Calculated properties

We ran r²SCAN on W (wolfram) (-3% biaxial strain in the (001) plane) and found that its average volume per atom is 15.1 Å3/atom. Experiment gives unstrained W (Im-3m) a volume of 15.85 Å³/atom (298 K, diffraction).
We ran PBEsol+U on CoFeF4 (space group Cmmm) and found that its magnetic moment per atom is 0.17 μB/atom.
We ran GGA-PBEsol on MnAuNiIn (space group P42/mmc) and found that its mass density is 11.58 g/cc and its average nearest-neighbour interatomic distance is 2.760 angstrom.
When ScInCu2O4 (space group P2/m) is calculated with revTPSS, the calculated min. direct gap is 1.402 eV.
When L21 SnFeRu2 is calculated with r²SCAN (remark: doubtful: it includes the strain energy of another functional's geometry), the E_f is -0.10 eV atom⁻¹.
When Hg7S2Se5 (space group R3m) is calculated with r2SCAN+D4 (remark: doubtful: it includes the strain energy of another functional's geometry), the E_f is -0.21 eV atom⁻¹.
We ran GGA-PBE on MgB2Si2 (space group Pnnm) and found that its average volume per atom is 14.0 Å3/atom.
When Mn2CaSrO5 (space group Pmmm) is calculated with HSEsol, the maximum site-projected spin moment is 3.363 μ_B.
We ran vdW-DF-cx on ZnPbSe2 (space group R3m) (at 1.5 GPa) and found that its calculated min. direct gap is 1.411 eV.
When MnAl6 (space group Cmcm) is calculated with PET-OMAD-S (machine-learned potential), the average volume per atom is 15.0 Å3/atom.
When a two-dimensional (2D) nanosheet of MoS3 (molybdenum(VI) sulfide) is calculated with GGA-PBEsol, the electron affinity is 5.57 eV.
When PbGeSSe (space group R3m) is calculated with GGA-PBE, the effective mass of electrons is 0.23 m_0.